First-principles data

vdW-DF gives La3FeAl2O9 [P4/mmm] a magnetic moment of 0.2 μB per atom. DFT-PBE predicts that Co2NiAl [I4/mmm] has a density of states within about 0.2 eV of the Fermi level of 1.197 states/eV per atom, a mean Fermi velocity of 2.293 10⁵ m/s, a spin polarisation near the Fermi level of -71.98 % and a largest spin moment on one atom of 1.386 μB. HSE06@PBE gives Ca2NBr [R-3m] a computed smallest direct gap of 3.751 eV. MACE-MPA-0 (machine-learned potential) gives YCo5 [P6/mmm] (-1% biaxial strain in the (10-10) plane) a volume of 14 Å³ per atom. Measurements on unstrained YCo5 (P6/mmm) find a volume of 13.88 Å³/atom (diffraction). DFT (r2SCAN) gives Hf2SnSiO8 [I-4m2] (-1.5% isotropic strain within the (110) plane) a lattice constant a of 6.691 Å, a lattice constant c of 6.281 Å, a density of 7.467 g/cm³, a mean distance to the nearest neighbour of 1.827 Å, a shortest distance from Sn to its first shell of neighbours of 1.903 Å and a longest distance from Sn to its first shell of neighbours of 1.903 Å. MACE-MPA-0+D3(BJ) (machine-learned potential) predicts that La2Cl3I3 [Amm2] (+0.75% uniaxial strain parallel to [100]) has a volume of 32 Å³ per atom. PBE+D3(BJ) gives NaHg3O2 [Pmma] a density of states within about 0.4 eV of the Fermi level of 0.388 states/eV per atom. DFT (r2SCAN) gives Na4CuPdF8 [P-1] (+1.2% biaxial strain in the (001) plane) a magnetic moment of 0.1 μB per atom.